Relaxed structures from a DFT study of interstitial Ti in BeO (P63mc)

They can include metastable forms and reference structures, such as a clean host or a free molecule. Learned potentials proposed many of the starting structures, and made any amorphous part.

A periodic cell (Be112O112Ti, charge -1, net moment 3 μB), relaxed in r2SCAN with forces of up to 0.11 eV/Å left:
225
Lattice="-1.3454 11.6517 -4.3705 -9.4179 6.991 4.3705 9.4179 -2.3303 8.741" pbc="T T T"
O -2.628 10.911 -2.804
O -1.334 8.553 -2.724
O 0.016 10.87 -2.713
O -4.027 13.194 -2.725
Be -1.332 10.104 -2.195
Be -2.678 12.432 -2.196
O -3.856 10.206 -0.767
O -0.002 3.112 -0.526
O -1.349 5.438 -0.523
O -2.644 7.798 -0.526
O 0.006 7.77 -0.523
O -1.305 10.11 -0.538
O 1.346 10.09 -0.523
O -5.353 12.421 -0.529
O -2.66 12.451 -0.538
O -6.725 14.748 -0.52
Be -4.177 8.652 -0.291
Be -5.377 10.64 -0.233
Be -0.004 1.556 0.007
Be -1.359 3.885 0.003
Be -2.725 6.234 -0.002
Be -0.017 6.22 0.005
Be 1.343 8.539 0.004
Be -1.353 8.555 0.005
Be -2.646 10.897 -0.041
Be 0.01 10.873 0.003
Be 2.682 10.867 0.006
Be -6.712 13.172 -0.005
Be -4.036 13.177 0.001
Be -8.074 15.519 0.009
Be -5.377 15.511 0.012
Be -9.417 17.854 0.009
Be 1.312 3.904 0.054
Be -5.3 9.297 1.262
O 4.032 8.538 1.645
O 2.69 10.861 1.649
O 0.006 1.566 1.653
O -4.031 3.848 1.672
O -1.356 3.881 1.655
O 1.323 3.897 1.68
O -5.357 6.16 1.716
O -2.704 6.223 1.669
O -0.012 6.214 1.655
O 2.68 6.213 1.658
O -1.356 8.549 1.666
O 1.342 8.538 1.651
O -8.083 10.89 1.667
O -2.674 10.876 1.666
O 0.002 10.863 1.653
O -9.433 13.213 1.67
O -6.72 13.178 1.664
O -4.032 13.183 1.667
O -1.344 13.192 1.653
O -8.071 15.52 1.663
O -5.382 15.514 1.666
O -6.67 8.606 1.944
O -5.35 10.815 1.856
O -4.053 8.589 1.952
Be 1.342 0.772 2.195
Be -2.69 3.086 2.198
Be -0.015 3.109 2.198
Be 2.675 3.103 2.192
Be -4.023 5.398 2.205
Be -1.362 5.435 2.185
Be 1.332 5.445 2.199
Be 4.03 5.445 2.195
Be -2.689 7.765 2.227
Be -0.014 7.767 2.179
Be 2.686 7.764 2.183
Be -1.329 10.093 2.195
Be 1.347 10.094 2.181
Be 4.036 10.094 2.18
Be -8.088 12.443 2.196
Be -5.372 12.416 2.209
Be -2.677 12.432 2.196
Be 0 12.414 2.189
Be -6.727 14.74 2.19
Be -4.034 14.743 2.193
Be -9.425 14.762 2.199
Be -8.075 17.073 2.203
Be -5.384 7.615 2.364
Be -6.825 10.171 2.365
Be -3.899 10.169 2.405
O 1.345 0.772 3.84
O 4.032 0.768 3.847
O -2.686 3.093 3.849
O -0.007 3.107 3.836
O 2.671 3.089 3.814
O 5.39 3.097 3.827
O -1.356 5.422 3.833
O 1.338 5.439 3.841
O 4.028 5.439 3.833
O -0.018 7.764 3.814
O 2.682 7.76 3.827
O 5.394 7.782 3.793
O 1.341 10.095 3.821
O 4.037 10.095 3.819
O -0.007 12.398 3.836
O -4.044 14.745 3.841
O -6.731 14.75 3.842
O -6.726 5.42 3.86
O -4.03 5.413 3.868
O -2.676 7.744 3.888
O -8.087 7.757 3.873
O -1.349 10.089 3.851
O -8.082 12.434 3.851
O -5.386 12.438 3.871
O -2.693 12.41 3.851
O -5.381 7.717 3.964
O -6.752 10.128 3.959
O -4.01 10.118 3.978
Be 4.027 3.845 4.318
Be 5.402 6.226 4.31
Be 1.318 8.548 4.334
Be 4.04 8.549 4.328
Be 6.755 8.561 4.322
Be 2.686 1.54 4.369
Be 0.006 1.56 4.374
Be 5.375 1.55 4.382
Be -1.349 3.872 4.38
Be 1.338 3.873 4.36
Be -5.38 6.164 4.431
Be -2.691 6.194 4.394
Be -0.023 6.216 4.353
Be 2.678 6.211 4.377
Be -6.742 8.53 4.417
Be -4.022 8.521 4.426
Be -1.348 8.536 4.389
Be -5.384 10.898 4.437
Be -2.66 10.886 4.44
Be 0 10.865 4.375
Be 2.691 10.856 4.373
Be 5.388 10.862 4.365
Be -6.735 13.207 4.383
Be -4.032 13.203 4.381
Be -1.341 13.199 4.371
Be 1.347 13.169 4.361
Be -5.385 15.526 4.37
O 4.024 3.793 5.906
O 5.431 6.24 5.906
O 1.279 8.568 5.941
O 4.049 8.557 5.944
O 6.722 -0.781 6.022
O 2.684 1.514 6.006
O 5.38 1.53 6.025
O 1.335 3.849 5.984
O -1.349 3.875 6.031
O 6.713 3.885 6.032
O -2.712 6.204 6.037
O -0.053 6.23 5.974
O 2.675 6.2 6.048
O -1.368 8.551 6.035
O -0.013 10.878 6.023
O 2.687 10.857 6.027
O -4.033 13.203 6.026
O -1.341 13.201 6.021
O 1.346 13.186 6.026
O -2.682 15.539 6.009
O -5.384 6.186 6.062
O -6.732 8.537 6.05
O -4.04 8.535 6.059
O -5.386 10.882 6.063
O -2.677 10.881 6.059
Be 4.12 5.351 6.368
Be 5.44 7.804 6.405
Be 2.689 3.074 6.524
Be 1.249 5.395 6.514
Be -0.021 7.771 6.542
Be 2.648 7.843 6.458
Be -4.027 14.766 6.533
Be -1.334 14.757 6.539
Be 4.035 0.761 6.561
Be 6.721 0.769 6.564
Be 0.004 3.092 6.576
Be 5.366 3.088 6.581
Be 8.055 3.111 6.573
Be -4.041 5.417 6.576
Be -1.371 5.432 6.564
Be 6.732 5.447 6.562
Be -5.385 7.754 6.576
Be -2.699 7.759 6.576
Be -4.029 10.093 6.57
Be -1.344 10.098 6.581
Be 1.327 10.102 6.558
Be 4.044 10.086 6.566
Be -2.678 12.433 6.561
Be -0.002 12.427 6.559
Be 2.69 12.409 6.568
O 4.426 5.123 7.844
O 2.547 8.116 7.986
O 0.994 5.319 8.067
O 8.081 -1.544 8.182
O 4.04 0.738 8.212
O 6.739 0.747 8.21
O 2.691 3.008 8.153
O 5.419 3.007 8.227
O -0.019 3.055 8.209
O -4.062 5.426 8.218
O -1.444 5.434 8.208
O -2.708 7.766 8.22
O -0.041 7.782 8.2
O -1.36 10.106 8.227
O 1.286 10.18 8.215
O -2.681 12.426 8.19
O -0.015 12.446 8.212
O -1.337 14.756 8.189
Ti 2.836 6.125 8.518
Be -1.336 3.873 8.727
Be 1.417 3.93 8.734
Be 3.99 3.887 8.718
Be -2.73 6.21 8.748
Be -0.091 6.207 8.718
Be -1.366 8.55 8.748
Be 1.291 8.625 8.71
Be -1.349 13.216 8.739
Be 5.392 1.517 8.754
Be -2.703 10.879 8.752
Be -0.027 10.909 8.757
O 1.355 3.881 10.416
O 0.013 6.219 10.387
O -1.354 8.545 10.401
Be 2.693 3.083 10.936
Be -1.339 5.441 10.911
Be -0.013 7.769 10.928
Be 1.356 5.431 10.951

A periodic cell (Be112O112Ti, charge +1, net moment 3 μB), relaxed in r2SCAN with forces of up to 0.11 eV/Å left:
225
Lattice="-1.3454 11.6517 -4.3705 -9.4179 6.991 4.3705 9.4179 -2.3303 8.741" pbc="T T T"
O -1.33 8.553 -2.725
O -2.669 10.885 -2.738
O 0.007 10.873 -2.713
O -4.02 13.211 -2.727
Be -1.335 10.102 -2.187
Be -2.681 12.433 -2.189
O -3.975 10.131 -0.59
O 0.006 3.105 -0.528
O -1.329 5.427 -0.529
O -2.606 7.764 -0.543
O 0.021 7.77 -0.525
O -1.327 10.105 -0.532
O 1.344 10.094 -0.524
O -2.676 12.438 -0.533
O -5.341 12.501 -0.542
O -6.726 14.774 -0.529
Be -3.964 8.512 -0.164
Be -5.372 10.95 -0.164
Be -0.004 1.553 0.013
Be -1.345 3.876 0.003
Be -2.67 6.194 -0.01
Be 0.002 6.219 0.008
Be 1.355 8.543 0.009
Be -1.308 8.552 0
Be -2.654 10.894 -0.016
Be 0.011 10.877 0.004
Be 2.683 10.87 0.008
Be -6.731 13.231 -0.007
Be -4.009 13.231 0.002
Be -8.076 15.536 0.005
Be -5.375 15.53 0.007
Be -9.419 17.858 0.014
Be 1.316 3.905 0.055
Be -5.383 9.318 1.248
O -1.344 13.193 1.65
O 0.005 1.558 1.656
O -4.029 3.866 1.66
O -1.346 3.887 1.652
O 1.336 3.893 1.679
O -5.374 6.182 1.663
O -2.698 6.222 1.651
O -0.001 6.216 1.658
O 2.69 6.212 1.663
O -1.351 8.549 1.656
O 1.349 8.541 1.659
O 4.034 8.539 1.657
O -4.075 8.578 1.692
O -5.368 10.819 1.696
O -8.092 10.894 1.665
O -2.663 10.883 1.661
O 0.008 10.871 1.654
O 2.692 10.869 1.654
O -9.425 13.217 1.663
O -6.721 13.192 1.655
O -4.033 13.192 1.662
O -8.068 15.531 1.656
O -5.381 15.527 1.658
O -6.659 8.581 1.867
Be 1.344 0.774 2.198
Be -2.68 3.104 2.191
Be -0.006 3.108 2.197
Be 2.687 3.105 2.199
Be -4.018 5.403 2.197
Be -1.342 5.434 2.186
Be 1.345 5.445 2.207
Be 4.033 5.443 2.207
Be -2.654 7.749 2.2
Be 0.005 7.768 2.186
Be 2.692 7.764 2.196
Be -1.311 10.098 2.197
Be 1.354 10.098 2.186
Be 4.035 10.096 2.186
Be -2.673 12.443 2.198
Be 0.006 12.423 2.189
Be -8.089 12.459 2.201
Be -5.378 12.463 2.205
Be -9.413 14.767 2.194
Be -6.726 14.76 2.192
Be -4.038 14.757 2.194
Be -8.075 17.081 2.202
Be -3.887 10.179 2.328
Be -5.382 7.598 2.352
Be -6.871 10.177 2.355
O 1.349 0.776 3.843
O 4.035 0.772 3.845
O -2.677 3.12 3.843
O -0.004 3.107 3.837
O 2.689 3.098 3.831
O 5.386 3.101 3.838
O -6.726 5.439 3.842
O -4.035 5.43 3.844
O -1.352 5.438 3.83
O -2.694 7.768 3.837
O -0.01 7.771 3.824
O 5.391 7.77 3.824
O -1.345 10.095 3.844
O 1.346 10.101 3.83
O 4.038 10.098 3.832
O -8.073 12.432 3.849
O -5.384 12.418 3.842
O -2.702 12.402 3.846
O -0.001 12.419 3.838
O -4.054 14.741 3.841
O -6.727 14.75 3.842
O 1.347 5.443 3.859
O 4.029 5.44 3.859
O -5.366 7.736 3.915
O -8.076 7.763 3.858
O 2.689 7.761 3.854
O -6.743 10.122 3.919
O -4.025 10.097 3.891
Be 4.048 8.551 4.348
Be 2.693 1.548 4.376
Be 5.38 1.547 4.375
Be 0.009 1.556 4.371
Be -1.341 3.89 4.375
Be 1.344 3.87 4.358
Be 4.036 3.863 4.355
Be -5.378 6.174 4.423
Be -2.693 6.206 4.378
Be -0.015 6.222 4.357
Be 2.687 6.214 4.4
Be 5.394 6.219 4.352
Be -6.738 8.533 4.417
Be -4.02 8.529 4.423
Be -1.342 8.545 4.379
Be 6.738 8.549 4.358
Be 1.329 8.553 4.35
Be -5.381 10.891 4.425
Be -2.667 10.877 4.418
Be 0.006 10.874 4.373
Be 2.69 10.869 4.367
Be 5.393 10.864 4.364
Be -6.73 13.208 4.386
Be -4.037 13.199 4.383
Be -1.359 13.17 4.379
Be 1.345 13.192 4.368
Be -5.39 15.53 4.378
Be -2.716 15.518 4.364
O 6.725 -0.784 6.026
O 2.692 1.54 6.025
O 5.387 1.532 6.019
O 1.337 3.843 5.989
O 4.042 3.833 5.979
O -1.35 3.879 6.028
O 6.73 3.878 6.025
O -5.386 6.199 6.046
O -2.71 6.213 6.02
O -0.043 6.224 5.988
O 5.417 6.222 5.988
O -6.728 8.541 6.04
O -4.036 8.541 6.044
O -1.357 8.546 6.025
O 1.305 8.572 5.977
O 4.062 8.569 5.986
O -5.379 10.879 6.049
O -2.687 10.874 6.042
O -0.012 10.884 6.019
O 2.689 10.875 6.023
O -4.039 13.2 6.03
O -1.348 13.202 6.027
O 1.343 13.2 6.021
O -2.689 15.533 6.016
O 2.682 6.208 6.118
Be 2.69 3.093 6.542
Be 1.232 5.371 6.506
Be 4.126 5.363 6.489
Be 6.764 5.431 6.535
Be -0.01 7.769 6.542
Be 5.406 7.78 6.498
Be 2.673 7.88 6.487
Be 4.052 10.13 6.534
Be 4.038 0.767 6.558
Be 6.726 0.764 6.558
Be -0.011 3.084 6.556
Be 5.395 3.073 6.552
Be 8.074 3.104 6.562
Be -4.042 5.428 6.572
Be -1.377 5.435 6.556
Be -5.383 7.759 6.576
Be -2.692 7.762 6.57
Be -4.031 10.096 6.575
Be -1.344 10.097 6.568
Be 1.327 10.122 6.553
Be -2.689 12.429 6.567
Be -0.007 12.43 6.56
Be 2.691 12.425 6.561
Be -4.035 14.758 6.551
Be -1.353 14.753 6.555
O 1.01 5.242 8.091
O 4.353 5.187 8.067
O 2.635 8.167 8.064
O 8.082 -1.557 8.2
O 4.038 0.765 8.211
O 6.745 0.75 8.206
O -0.051 3.026 8.206
O 5.438 3.014 8.208
O 2.689 3.107 8.204
O -4.06 5.429 8.215
O -1.439 5.428 8.206
O -2.696 7.764 8.212
O 0.002 7.761 8.204
O -1.35 10.099 8.216
O 1.296 10.19 8.21
O -2.688 12.427 8.207
O -0.012 12.453 8.208
O -1.342 14.764 8.201
Ti 2.687 6.211 8.45
Be 5.406 1.503 8.745
Be 1.268 3.807 8.727
Be 4.111 3.779 8.723
Be -2.732 6.21 8.749
Be -0.105 6.18 8.728
Be -1.355 8.544 8.742
Be 1.294 8.658 8.725
Be -2.694 10.872 8.743
Be -0.028 10.917 8.749
Be -1.346 13.217 8.738
O 1.352 3.889 10.388
O 0.011 6.212 10.389
O -1.348 8.541 10.393
Be 2.679 3.08 10.93
Be -1.353 5.429 10.925
Be -0.026 7.767 10.931
Be 1.316 5.417 10.963

A periodic cell (Be112O112Ti, charge +3, net moment 1 μB), relaxed in r2SCAN with forces of up to 0.35 eV/Å left:
225
Lattice="-1.3454 11.6517 -4.3705 -9.4179 6.991 4.3705 9.4179 -2.3303 8.741" pbc="T T T"
O -1.312 8.559 -2.718
O -2.688 10.868 -2.716
O 0.002 10.87 -2.725
O -4.033 13.203 -2.715
Be -1.322 10.127 -2.174
Be -2.691 12.441 -2.178
O 0 3.113 -0.54
O -1.352 5.443 -0.545
O -2.679 7.771 -0.501
O 0.001 7.769 -0.533
O -4.037 10.088 -0.539
O -1.352 10.082 -0.531
O 1.346 10.096 -0.537
O -5.376 12.423 -0.531
O -2.701 12.417 -0.532
O -6.728 14.756 -0.53
Be 0.007 1.563 0.001
Be -1.345 3.877 0.008
Be -2.676 6.202 0.043
Be 0.003 6.222 0.005
Be 1.351 8.548 -0.003
Be -4.035 8.561 0.045
Be -1.314 8.556 0.046
Be -0.009 10.849 0.005
Be 2.691 10.85 -0.004
Be -5.383 10.884 0.015
Be -2.686 10.875 0.012
Be -6.711 13.208 0.005
Be -4.04 13.204 0.005
Be -1.368 13.191 -0.003
Be -8.059 15.539 -0.002
Be -5.386 15.533 0.002
O -1.358 3.887 1.647
O 1.316 3.893 1.631
O 2.665 6.244 1.619
O 1.338 8.555 1.645
O 4.037 8.551 1.645
O 2.689 10.87 1.645
O -9.419 13.209 1.65
O -1.343 13.205 1.645
O -8.062 15.534 1.648
O 0.001 1.554 1.655
O -4.039 3.878 1.665
O -5.382 6.213 1.655
O -2.692 6.213 1.658
O -0.006 6.217 1.65
O -4.034 8.548 1.665
O -1.34 8.546 1.665
O -6.729 8.552 1.67
O -8.067 10.878 1.658
O -5.377 10.874 1.666
O -2.692 10.871 1.657
O -0.001 10.876 1.652
O -6.719 13.204 1.659
O -4.036 13.203 1.658
O -5.378 15.534 1.65
Be 4.029 5.592 2.046
Be 2.547 3.025 2.11
Be 1.329 0.751 2.181
Be -2.697 3.105 2.196
Be -0.039 3.106 2.183
Be -4.038 5.432 2.2
Be -1.349 5.435 2.193
Be 1.326 5.448 2.167
Be -5.384 7.764 2.193
Be -2.684 7.765 2.195
Be 0.003 7.771 2.191
Be 2.674 7.811 2.173
Be -6.725 10.103 2.191
Be -4.032 10.101 2.19
Be -1.341 10.099 2.19
Be 1.338 10.1 2.185
Be 4.038 10.102 2.186
Be -8.056 12.429 2.182
Be -5.376 12.433 2.18
Be -2.69 12.43 2.176
Be -0.018 12.417 2.191
Be -9.368 14.761 2.195
Be -6.714 14.763 2.18
Be -4.037 14.761 2.179
Be -8.065 17.085 2.183
O 1.315 0.727 3.834
O 4.04 0.789 3.832
O 2.456 2.971 3.786
O -2.706 3.101 3.839
O -0.059 3.102 3.833
O -6.726 5.436 3.838
O -4.037 5.435 3.838
O -1.346 5.435 3.836
O 1.361 5.433 3.833
O 4.023 5.732 3.756
O -8.074 7.768 3.835
O -5.381 7.762 3.831
O -2.685 7.764 3.832
O 0.003 7.769 3.839
O 2.664 7.834 3.834
O 5.41 7.854 3.819
O -1.338 10.098 3.834
O 1.341 10.12 3.833
O 4.037 10.12 3.837
O -8.079 12.434 3.827
O -2.681 12.433 3.828
O 0.004 12.437 3.833
O -6.724 14.765 3.829
O -4.031 14.764 3.831
Ti 4.077 3.906 3.932
O -6.72 10.106 3.864
O -4.04 10.103 3.868
O -5.38 12.423 3.865
Be 5.433 6.381 4.255
Be -4.032 8.514 4.342
Be -5.383 10.876 4.305
Be -2.663 10.886 4.335
Be -6.748 13.225 4.339
Be -4.014 13.224 4.331
Be 5.444 1.411 4.376
Be 2.631 1.454 4.386
Be -1.381 3.881 4.373
Be 1.228 3.879 4.385
Be -8.061 6.216 4.365
Be -5.379 6.205 4.368
Be -2.692 6.206 4.367
Be -0.021 6.222 4.369
Be 2.601 6.339 4.378
Be -6.727 8.525 4.35
Be -1.343 8.541 4.362
Be 1.322 8.588 4.372
Be 4.025 8.595 4.365
Be 6.761 8.593 4.369
Be -8.09 10.888 4.353
Be 0.007 10.887 4.363
Be 2.688 10.882 4.377
Be -1.333 13.211 4.362
Be 1.347 13.2 4.381
Be -5.38 15.538 4.358
Be 5.4 4.669 5.67
O 6.738 -0.791 6.023
O 5.392 1.508 6.02
O 2.697 1.554 6.019
O -1.344 3.88 6.021
O 1.351 3.887 6.019
O 4.103 3.921 6.047
O 6.681 3.912 6.008
O -5.379 6.208 6.021
O -2.684 6.199 6.014
O -0.004 6.213 6.016
O 2.659 6.245 6.022
O 5.385 6.156 6.011
O -6.733 8.516 6
O -4.023 8.506 5.99
O -1.338 8.539 6.016
O 4.042 8.539 6.021
O 1.341 8.56 6.026
O -2.653 10.88 5.997
O 0.018 10.883 6.014
O 2.698 10.876 6.024
O -4.011 13.235 5.995
O -1.34 13.207 6.023
O 1.349 13.208 6.022
O -2.674 15.546 6.013
O -5.376 10.878 6.211
Be -3.906 10.012 6.418
Be -5.381 7.743 6.536
Be -2.662 7.727 6.542
Be -1.285 10.083 6.519
Be -2.671 12.439 6.496
Be 0.013 12.433 6.549
Be -4.018 14.817 6.519
Be -1.335 14.766 6.548
Be 4.019 0.736 6.571
Be 6.761 0.731 6.571
Be -0.019 3.097 6.56
Be 2.622 3.066 6.585
Be 8.151 3.066 6.581
Be -4.031 5.428 6.551
Be -1.348 5.426 6.553
Be 1.304 5.441 6.57
Be 0.006 7.765 6.556
Be 2.671 7.818 6.574
Be 5.385 7.853 6.586
Be 1.358 10.111 6.558
Be 4.039 10.116 6.563
Be 2.689 12.427 6.567
Be 5.406 2.901 6.699
Be 6.909 5.539 6.702
Be 3.872 5.558 6.701
O -3.788 9.937 8.127
O 8.087 -1.534 8.209
O 4.038 0.782 8.208
O 6.731 0.778 8.208
O 0.011 3.105 8.203
O 2.701 3.111 8.197
O 5.387 3.088 8.238
O -4.032 5.436 8.206
O -1.327 5.421 8.202
O 1.354 5.435 8.209
O 4.025 5.451 8.242
O -2.648 7.709 8.203
O 0.022 7.756 8.207
O 2.698 7.77 8.214
O -1.255 10.078 8.188
O 1.373 10.098 8.211
O -2.719 12.411 8.207
O 0 12.427 8.208
O -1.345 14.757 8.207
Be -2.52 10.833 8.625
Be 6.735 -0.773 8.748
Be -1.331 3.882 8.731
Be -2.665 6.169 8.739
Be 0.005 6.206 8.744
Be -1.308 8.507 8.731
Be 1.355 8.548 8.747
Be 0.061 10.878 8.737
Be -1.301 13.229 8.736
Be 5.384 1.515 8.788
Be 1.343 3.885 8.751
Be 4.025 3.875 8.778
Be 2.66 6.236 8.789
O 1.351 3.885 10.392
O 0.006 6.218 10.391
O -1.346 8.55 10.386
Be 2.691 3.105 10.934
Be -1.328 5.44 10.927
Be 1.343 5.436 10.932
Be 0.016 7.76 10.926

A periodic cell (Be52O52Ti, charge +4), relaxed in r2SCAN with forces of up to 0.48 eV/Å left:
105
Lattice="6.7271 6.991 0 -2.6908 9.3213 0 4.0363 2.3303 8.741" pbc="T T T"
Be 0.001 1.557 0.013
Be 1.349 3.889 0.018
Be 0.023 6.207 0.041
Be 2.687 6.222 0.017
Be 5.358 6.233 0.033
Be 1.372 8.542 0.017
Be -1.341 8.565 0.022
Be 5.413 10.849 0.038
Be 4.056 13.224 0.016
O 4.016 3.927 1.633
O -1.339 8.566 1.649
O -0.016 10.9 1.638
O 4.069 13.239 1.639
O 1.356 3.901 1.662
O 0.001 6.214 1.663
O 2.682 6.242 1.671
O 5.385 6.216 1.659
O 1.341 8.54 1.661
O 4.043 8.529 1.659
O 6.734 8.554 1.651
O 5.41 10.878 1.662
O 2.697 10.908 1.898
Be 2.692 12.626 2.035
Be 4.165 10.034 2.069
Be 1.221 10.051 2.061
Be 2.683 3.137 2.174
Be 1.349 5.446 2.195
Be 4.02 5.487 2.188
Be -0.036 7.746 2.164
Be 5.424 7.749 2.163
Be 2.689 7.77 2.152
Be -1.362 10.113 2.185
Be 6.772 10.1 2.192
Be 5.402 12.435 2.184
Be 4.054 14.802 2.19
O 2.73 3.117 3.847
O -0.06 7.722 3.829
O 5.437 7.736 3.823
O 8.059 7.784 3.842
O 1.176 10.004 3.818
O 4.214 9.997 3.823
O 2.697 12.744 3.785
O 4.064 14.806 3.846
O 1.347 5.457 3.858
O 4.004 5.514 3.852
O 2.68 7.851 3.9
O 6.78 10.103 3.851
Ti 2.691 10.994 3.939
O 5.36 12.408 3.854
Be 1.208 8.42 4.275
Be 4.162 8.41 4.278
Be 1.365 3.904 4.384
Be 3.947 4.025 4.407
Be 2.669 6.219 4.399
Be 5.402 6.209 4.379
Be 6.743 8.551 4.379
Be -0.127 10.925 4.407
Be 5.528 10.898 4.412
Be 6.723 13.181 4.383
Be 4.145 13.335 4.41
Be 5.367 15.572 4.383
Be 2.686 9.199 5.626
O 2.695 10.734 5.929
O 4.05 3.877 6.023
O 5.383 6.219 6.029
O 1.381 8.558 6.03
O 3.991 8.55 6.026
O 6.708 8.55 6.029
O 9.383 8.569 6.031
O 5.421 10.893 6.042
O 8.084 10.88 6.037
O 4.049 13.204 6.029
O 6.734 13.217 6.046
O 5.396 15.548 6.037
O 2.691 6.174 6.052
Be 2.682 3.135 6.589
Be 4.064 5.425 6.59
Be 5.446 7.727 6.599
Be 8.035 7.777 6.584
Be 6.772 10.09 6.584
Be 5.401 12.449 6.586
Be 8.062 12.399 6.58
Be 2.701 12.547 6.599
Be 6.671 14.737 6.59
Be 4.041 14.782 6.578
Be 2.705 7.544 6.737
Be 4.228 10.14 6.686
Be 1.158 10.162 6.682
O 4.046 5.435 8.216
O 6.728 5.447 8.205
O 5.378 7.774 8.21
O 8.067 7.784 8.213
O 4.05 10.106 8.226
O 6.732 10.103 8.219
O 9.424 10.104 8.218
O 2.699 12.421 8.182
O 5.397 12.442 8.249
O 6.737 14.766 8.236
O 8.069 17.103 8.218
O 2.7 7.753 8.255
O 8.071 12.434 8.255
Be 6.737 13.216 8.642
Be 8.078 10.855 8.738
Be 4.024 13.232 8.735
Be 5.352 15.569 8.731

A periodic cell (Be52O52Ti, charge +4), relaxed in r2SCAN with forces of up to 0.48 eV/Å left:
105
Lattice="6.7271 6.991 0 -2.6908 9.3213 0 4.0363 2.3303 8.741" pbc="T T T"
Be 5.36 10.886 -0.001
Be 1.449 10.165 1.261
O -0.027 6.12 1.63
O -1.396 8.359 1.593
O 3.924 8.553 1.647
O 6.45 8.681 1.575
O 0.111 10.949 1.599
O 2.724 10.907 1.573
O 1.325 3.845 1.66
O 4.022 3.911 1.652
O 2.646 6.22 1.658
O 5.351 6.243 1.658
O 1.244 8.581 1.671
O 5.317 10.897 1.655
O 3.982 13.191 1.656
Ti -1.481 10.141 1.951
Be -0.095 7.546 2.085
Be 2.717 3.22 2.226
Be 1.337 5.408 2.19
Be 4 5.447 2.192
Be 2.688 7.724 2.209
Be 5.188 7.76 2.206
Be 3.997 10.104 2.195
Be 6.638 10.242 2.215
Be 2.651 12.424 2.192
Be 5.304 12.408 2.188
Be 3.89 14.664 2.215
Be 0.756 9.109 3.037
O 2.675 3.106 3.844
O 1.321 5.439 3.831
O 4.015 5.437 3.834
O 5.353 7.778 3.822
O 8.076 7.768 3.812
O 0.027 7.868 3.755
O 4.004 10.104 3.844
O 6.693 10.109 3.831
O 2.662 12.417 3.847
O 5.359 12.453 3.845
O 4.012 14.757 3.837
O 2.669 7.765 3.856
O 1.323 10.044 4.01
Be 1.317 3.891 4.383
Be 4.024 3.897 4.383
Be 2.68 6.186 4.383
Be 5.34 6.22 4.381
Be 4.025 8.557 4.391
Be 6.613 8.603 4.417
Be 2.691 10.886 4.388
Be 5.341 10.889 4.379
Be 6.718 13.149 4.38
Be 4.001 13.194 4.381
Be 5.316 15.493 4.418
Be 0.019 10.952 4.472
Be 1.51 8.472 4.654
O 4.01 3.885 6.043
O 2.67 6.217 6.013
O 5.359 6.224 6.006
O 4.007 8.542 6.024
O 6.699 8.55 6.01
O 9.376 8.555 6.047
O 5.352 10.886 6.038
O 8.038 10.881 6.009
O 6.698 13.222 6.013
O 5.364 15.542 6.001
O 1.336 8.523 6.137
O 2.66 10.885 6.059
O 4.008 13.202 6.073
Be 4.015 5.461 6.532
Be 4.005 10.081 6.525
Be 6.711 10.099 6.539
Be 2.644 12.429 6.492
Be 5.374 12.43 6.493
Be 8.069 12.426 6.533
Be 4.001 14.797 6.531
Be 2.636 3.119 6.551
Be 2.698 7.736 6.616
Be 5.356 7.765 6.554
Be 8.035 7.778 6.571
Be 1.298 10.108 6.582
Be 6.687 14.766 6.579
O 4.01 5.467 8.183
O 6.701 5.471 8.177
O 2.659 7.762 8.229
O 5.357 7.764 8.201
O 8.035 7.774 8.208
O 3.997 10.07 8.194
O 6.684 10.089 8.198
O 9.349 10.101 8.188
O 8.072 12.425 8.176
O 6.691 14.783 8.195
O 8.015 17.093 8.208
O 5.368 12.423 8.316
O 2.632 12.435 8.358
Be 3.989 13.289 8.527
Be 3.885 3.953 8.59
Be 2.636 10.788 8.607
Be 5.34 10.777 8.582
Be 5.352 6.23 8.725
Be 4.01 8.482 8.711
Be 6.696 8.529 8.735
Be 9.361 8.553 8.729
Be 8.015 10.879 8.721
Be 6.862 13.297 8.655
Be 8.038 15.542 8.739
Be 5.359 15.566 8.74
